Simulation summary

Within GGA-PBE, AgMg2InSe4 (space group Cm) is found to have a cell volume per atom of 27.9 Å³/atom. CoNiCuAl (space group I-4m2) was studied in SevenNet-l3i5 (machine-learned potential), where its cell volume per atom equals 11.6 Å³/atom. Within optB88-vdW, zirconium titanate (ZrTiO4) (space group Cmmm) ((100)-plane biaxial strain: -2.4%, cell clamped out of plane) is found to have a calculated band gap of 2.09 eV. In the lab, unstrained ZrTiO4 (alloy, Pbcn) shows a band gap of 3.65 eV (diffuse reflectance at room temperature). Within r²SCAN, TaWTe8 (space group P422) (-0.5% [001] uniaxial strain) is found to have a cell volume per atom of 29.9 Å³/atom.